Simulation summary

crystal & space group & system & theory & result & measured \\
\hline
CuSc$_{6}$TeSe & No. 189 & - & HISS+SOC & electronic density of states near the Fermi level (within about 0.4 eV) 0.645 states/eV per atom & - \\
C$_{34}$H$_{44}$ & No. 2 & external pressure of 1.5 GPa & DFT (LDA) & hole eff. mass (directional harmonic avg.) 5.123 m₀ & - \\
SbCl$_{5}$ & No. 14 & - & evGW@r²SCAN & theoretical bandgap 4.89 eV & - \\
diamond-cubic Ge & No. 227 & - & PBEsol+SOC & volume per atom 23.2 Å^3/atom & volume = 22.64 Å³/atom (298 K, diffraction) \\
NbNiCo2 & P4/mmm & - & AM05 & electronic density of states near the Fermi level (within about 0.2 eV) 0.804 states/eV per atom; average band velocity magnitude at E$_{F}$ 2.223 10⁵ m/s; electron spin polarization in an energy window around E$_{F}$ -31.11 %; maximum atom-resolved spin moment 0.317 μ_B & - \\
intermetallic TiTcNiAl & No. 216 & in the unit cell of TiTcPtAl & DFT-r2SCAN & elastic tensor component C$_{44}$ 85.70 GPa; maximum atom-resolved spin moment 0.000 μ_B; Poisson's ratio (Voigt–Reuss–Hill average) 0.244; isotropic aggregate V$_{P}$ 6.263 km s⁻¹; transverse acoustic velocity v$_{T}$ in polycrystalline form 3.643 km s⁻¹; θ$_{D}$ from the mean sound velocity 494.6 K & - \\
RaCaScNbO6 & F-43m & - & DFT-HSE06 & theoretical lowest direct band-gap energy E$_{dir}$ 4.327 eV & - \\
C$_{14}$H$_{12}$Br$_{4}$ & No. 2 & external pressure of 1 GPa & HSE06+D3 & cell length a 6.521 Å; unit-cell parameter b 7.017 Å; c-axis lattice parameter 8.651 Å; theoretical density 2.369 g/cm^3; mean nearest-neighbour distance 1.262 Å; minimum distance from H to its nearest neighbors 1.084 Å & C14H12Br4 (P-1): a = 6.614, b = 7.177, c = 8.776 Å (single crystal, 100 K, single-crystal X-ray diffraction, on the paper's own axes) \\
intermetallic Fe$_{4}$Ni$_{2}$InGa & No. 115 & in the unit cell of Fe$_{4}$Ni$_{2}$AlGa & r²SCAN-L & magnetic moment per atom 1.23 Bohr magnetons per atom & - \\
Sn$_{4}$GeSiC$_{2}$ & No. 6 & external pressure of 2 GPa & vdW-DF2 & electronic density of states near the Fermi level (within about 0.2 eV) 0.191 states/eV per atom & - \\
intermetallic UPb & No. 221 & - & SevenNet-l3i5 (machine-learned potential) & enthalpy of formation 0.38 eV atom⁻¹ & UPb (phase not stated): formation enthalpy = -37.6 kJ/mol, or -0.195 eV/atom (298 K) \\
C$_{14}$H$_{14}$F$_{2}$N$_{2}$OZn & No. 2 & - & evGW0@r²SCAN & theoretical bandgap 4.29 eV & - \\
intermetallic ZrIr$_{2}$Co & No. 123 & -1.2% biaxial strain parallel to (100) & PET-OMat-S (machine-learned potential) & E$_{strain}$ 5.290 meV atom⁻¹; average in-plane stress (σ$_{xx}$ + σ$_{yy}$)/2 (tensile > 0) -4.816 GPa & - \\
calcium indium iodide (CaInI$_{3}$) & No. 11 & - & vdW-DF3-opt1 & enthalpy of formation -1.47 eV atom⁻¹ & - \\
intermetallic SrMnIn$_{3}$ & No. 221 & - & DFT-PBEsol & maximum atom-resolved spin moment 2.323 μ_B & - \\
calcium copper phosphide (CaCu$_{4}$P$_{2}$) & No. 166 & - & DFT-r2SCAN & enthalpy of formation -0.48 eV atom⁻¹ & - \\